DFT results

Within DFT-PBEsol, Au2Ga2Te3Se (space group C2, monoclinic) (under biaxial strain of -3.6% in the (001) plane) is found to have a calculated energy gap of 0.00 eV. Mg2ZnCdS4 (space group I-4) was studied in DFT-HSE06, where its calculated energy gap equals 3.54 eV. Within DFT-HSE06, KTaF6 (space group Fm-3m, cubic) (in the TlTaF6 lattice) is found to have a calculated energy gap of 8.66 eV. Within HISS, Zn2GaAl (space group C2/m) (at 4 GPa) is found to have a calculated energy gap of 0.00 eV. Within rMS-RPBEl, LiLuC2O6 (space group R-3, rhombohedral) (under uniaxial strain of +1.6% in the [0001] direction) is found to have a calculated energy gap of 4.99 eV. Within DFT-r2SCAN, KNaZn2P2 (space group P4mm, tetragonal) (in the RbNaZn2P2 lattice) is found to have a calculated energy gap of 0.90 eV. Within evGW@r2SCAN, NOF (space group P212121, orthorhombic) (under 4.5 GPa pressure) (remark: doubtful: the cells may differ in a second way, such as a distortion that only some of them made, so their differences needn't come from the stated change) is found to have a calculated energy gap of 6.78 eV. MgCd3HgSe5 (space group R3m, rhombohedral) was studied in DFT-HSE06, where its calculated energy gap equals 1.10 eV. BTe (space group R-3m, rhombohedral) was studied in r2SCAN+D3(BJ), where its calculated energy gap equals 1.58 eV. GaAl2P2Sb (space group I-4m2, tetragonal) was studied in DFT-HSE06, where its calculated energy gap equals 1.69 eV. In the lab, unstrained ZnSnAs2 (I-42d) shows a band gap of 0.7 eV (polycrystal, thermal gap from Arrhenius slope of high-temperature conductivity). Within optB86b-vdW, ZnSnAs2 (space group I-42d) (on the lattice of ZnSnP2) is found to have a calculated energy gap of 0.39 eV. Within DFT (LDA), SrMgZn2F8 (space group Cmmm, orthorhombic) (+2.4% biaxial (001) strain at constant perpendicular cell length) is found to have a calculated energy gap of 4.47 eV. Sc2Co3Ga (space group R-3m, rhombohedral) (uniaxially strained by +1% along [1-100], zero transverse strain) was studied in optB88-vdW, where its calculated energy gap equals 0.00 eV. CaAgRhH6 (space group F-43m, cubic) was studied in DFT-HSE06, where its calculated energy gap equals 3.35 eV. ordered AlP0.25As0.75 (space group R3m, rhombohedral) was studied in DD-r2SCANH, where its calculated energy gap equals 2.27 eV. Within WC, Ag2TlBiCl6 (space group R3, rhombohedral) (+3% biaxial (0001) strain at constant perpendicular cell length) is found to have a calculated energy gap of 2.55 eV. Within DFT-HSE06, Pt5InAl4 (space group P4/mmm) (on the lattice of Rh5InAl4) is found to have a calculated energy gap of 0.00 eV. Measurements on unstrained ZnS0.5Te0.5 (alloy) find a band gap of 2.36 eV. ordered ZnS0.5Te0.5 (space group P3m1, trigonal) (under uniaxial strain of +3% in the [0001] direction) was studied in sX-LDA, where its calculated energy gap equals 0.78 eV. MgGa3 (space group I4/mmm) was studied in DFT-r2SCAN, where its calculated energy gap equals 0.00 eV. Mg3ZnO4 (space group P-6m2) (+1% uniaxial strain along [11-20]) was studied in MVS, where its calculated energy gap equals 3.29 eV. Within DFT-HSE06, SrSn2Bi (space group P4/mmm, tetragonal) is found to have a calculated energy gap of 0.00 eV. Zr2Zn3Al (space group Pmm2) was studied in HSE12s, where its calculated energy gap equals 0.00 eV. AgBO2 (space group Cc, monoclinic) was studied in MGGAC, where its calculated energy gap equals 1.72 eV. TaNb3AsN3 (space group Pmm2) was studied in DFT-HSE06, where its calculated energy gap equals 0.00 eV. Sr2SnSe3 (space group P-3m1, trigonal) was studied in DFT-HSE06, where its calculated energy gap equals 1.95 eV. Within PBEsol+SOC, Sc3RhZn2 (space group P4/mmm, tetragonal) (in the Y3RhZn2 lattice) is found to have a calculated energy gap of 0.00 eV. Measurements on unstrained BeO (wurtzite, P63mc) find a band gap of 10.6 eV. Within DFT-HSE06, β-BeO (under biaxial strain of +1% in the (110) plane) is found to have a calculated energy gap of 8.86 eV. Within HSE03+SOC, CaScRh2 (space group P4/mmm, tetragonal) is found to have a calculated energy gap of 0.00 eV. Experimentally, PbS0.5Se0.5 (alloy, Fm-3m) has a band gap of 0.33 eV (300 K). Pb2SSe (space group I-42d) was studied in DFT-HSE06, where its calculated energy gap equals 1.16 eV. Within DD-r2SCANH, In2AlN3 (space group P-3m1) (at 9 GPa) is found to have a calculated energy gap of 2.83 eV. Within HISS, NiCu2Zn (space group P4/mmm, tetragonal) is found to have a calculated energy gap of 0.00 eV. Within DFT-PBEsol, Y3GaSe2 (space group Immm, orthorhombic) (under biaxial strain of +1% in the (001) plane) is found to have a calculated energy gap of 0.00 eV.